{"compound": "YInGa2N4", "space_group": "I-4", "system": "under biaxial strain of -2.4% in the (001) plane", "method": "r2SCAN", "energy relative to the unstrained cell [meV/atom]": 6.860, "mean in-plane stress, positive in tension [GPa]": -3.450}
{"compound": "AgInTe2", "space_group": "P-4m2", "method": "evGW@r2SCAN", "computed band gap [eV]": 0.52, "measured": "AgInTe2 (I-42d): band gap = 0.96 eV"}
{"compound": "SrCa2Ni3Si6", "space_group": "C2/m", "method": "r2SCAN", "density [g/cm³]": 3.954, "mean distance to the nearest neighbour [Å]": 2.505, "lattice constant a [Å]": 6.711, "lattice constant b [Å]": 11.63, "lattice constant c [Å]": 5.952, "β of the conventional cell [°]": 112.2}
{"compound": "Ta2NbW3", "space_group": "Cmmm", "method": "PBEsol", "volume [Å³ per atom]": 16.5}
{"compound": "Li2LaAlTe4", "space_group": "P2/m", "method": "r2SCAN", "remark": "without LO-TO splitting", "top optical phonon [cm⁻¹]": 294}
{"compound": "CaSb2S4", "space_group": "R-3m", "method": "HSE06+D3(BJ)", "mean electron mass [electron masses]": 0.30}
{"compound": "Ti2Tl", "space_group": "I4/mmm", "method": "HSE06", "density of states within about 0.2 eV of the Fermi level [states/eV per atom]": 0.600, "mean Fermi velocity [10⁵ m/s]": 3.725}
{"compound": "SrPbTi2SnO8", "space_group": "Cm", "method": "r2SCAN", "energy of formation [eV per atom]": -2.68}
{"compound": "Si", "space_group": "Ia-3", "system": "-1.5% uniaxial strain along [001]", "method": "MACE-MPA-0 (machine-learned potential)", "energy relative to the unstrained cell [meV/atom]": 1.412, "uniaxial stress, positive in tension [GPa]": -1.609}
{"compound": "Cu2GeS3", "space_group": "Imm2", "system": "-1.2% uniaxial strain along [001]", "method": "SOGGA", "volume [Å³ per atom]": 17.7}
{"compound": "LaLiSTe", "space_group": "R-3m", "system": "under biaxial strain of +1.5% in the (10-10) plane", "method": "BEEF-vdW", "lowest optical phonon at the zone centre (negative if imaginary) [cm⁻¹]": 45.81}
{"compound": "Nb4B2SnTe", "space_group": "P-6m2", "system": "[11-20] axis strained uniaxially by +2.4%", "method": "rev-vdW-DF2", "volume [Å³ per atom]": 16.7}
{"compound": "Cd5ZnS2Te4", "space_group": "P3m1", "method": "PET-OMAD-S (machine-learned potential)", "lowest optical phonon at the zone centre (negative if imaginary) [cm⁻¹]": 18.70}
{"compound": "ordered Mg0.5Hg0.5Te", "space_group": "P3m1", "method": "PBEsol", "shear modulus (Hill average) [GPa]": 12.26, "Young's modulus (Hill average) [GPa]": 33.27, "elastic constant C11 [GPa]": 57.15, "elastic constant C12 [GPa]": 33.51, "elastic constant C13 [GPa]": 26.18}
{"compound": "FrCsPb2F6", "space_group": "Fm-3m", "system": "under biaxial strain of -1.6% in the (111) plane", "method": "B3LYP", "volume [Å³ per atom]": 23.6}
{"compound": "CoSe", "space_group": "P63/mmc", "method": "PBEsol", "resistivity at 300 K [μΩ cm]": 30.9}
{"compound": "NbRh3Ga2", "space_group": "P4/mmm", "system": "on the lattice of VRh3Ga2", "method": "HSE06", "computed band gap [eV]": 0.00}
{"compound": "SrAl2Se4", "space_group": "P4/nbm", "method": "MACE-MPA-0+D3(BJ) (machine-learned potential)", "volume [Å³ per atom]": 26.1}
{"compound": "LuCo4Au", "space_group": "F-43m", "method": "mBEEF", "remark": "doubtful", "density of states within about 0.2 eV of the Fermi level [states/eV per atom]": 1.091}
{"compound": "Ca2CdAsSb", "space_group": "Cmc21", "method": "SevenNet-0 (machine-learned potential)", "volume [Å³ per atom]": 28.1}
{"compound": "K2YBiS4", "space_group": "P2/m", "system": "+2.25% uniaxial deformation along [100], cell otherwise fixed", "method": "PBEsol", "lowest optical phonon at the zone centre (negative if imaginary) [cm⁻¹]": 58.88}
{"compound": "FeIr3", "space_group": "P2/m", "method": "r2SCAN", "lattice constant a [Å]": 4.636, "lattice constant b [Å]": 2.712, "lattice constant c [Å]": 4.648, "density [g/cm³]": 18.97, "mean distance to the nearest neighbour [Å]": 2.686, "β of the conventional cell [°]": 108.7, "measured": "FeIr3 (chengdeite, Pm-3m): density = 19.3 g/cm³ (X-ray density)"}
{"compound": "As3P", "space_group": "P-1", "method": "r2SCAN+D3(BJ)", "remark": "without LO-TO splitting", "top optical phonon [cm⁻¹]": 355}
{"compound": "Al2WO6", "space_group": "P-31m", "system": "under biaxial strain of -3.6% in the (0001) plane, other dimensions fixed", "method": "r2SCAN", "remark": "without LO-TO splitting", "top optical phonon [cm⁻¹]": 962}
{"compound": "Sc3AlN", "space_group": "Pm-3m", "method": "OFR2", "volume [Å³ per atom]": 16.9}
{"compound": "Ag2CuTaTe4", "space_group": "P-42m", "system": "pressure: 1.5 GPa", "method": "vdW-DF2", "computed band gap [eV]": 1.08}
{"compound": "Sc3As2S", "space_group": "Immm", "system": "-2% biaxial strain in the (100) plane", "method": "r2SCAN", "energy relative to the unstrained cell [meV/atom]": 10.29, "mean in-plane stress, positive in tension [GPa]": -4.344}
{"compound": "PtSe2", "space_group": "Fd-3m", "method": "r2SCAN0", "computed band gap [eV]": 2.03, "measured": "PtSe2 (1T, P-3m1): band gap = 0.62 eV (film, bilayer, scanning tunneling spectroscopy)"}
{"compound": "HfZrO4", "space_group": "I-4m2", "system": "-1.5% biaxial strain in the (001) plane", "method": "r2SCAN", "strain normal to the (001) plane [%]": 1.953}
{"compound": "Sr2TaO4", "space_group": "I4/mmm", "system": "pressure: 2 GPa", "method": "HSE12", "lowest optical phonon at the zone centre (negative if imaginary) [cm⁻¹]": 94.94}
{"compound": "BaTaN3", "space_group": "Cmcm", "method": "HSE12s", "mean electron mass [electron masses]": 0.51}
{"compound": "Mg2LaSc3Zr2O2", "space_group": "Fmmm", "method": "PBEsol", "transverse speed of sound in a polycrystal [km/s]": 3.413, "elastic Debye temperature [K]": 425.4}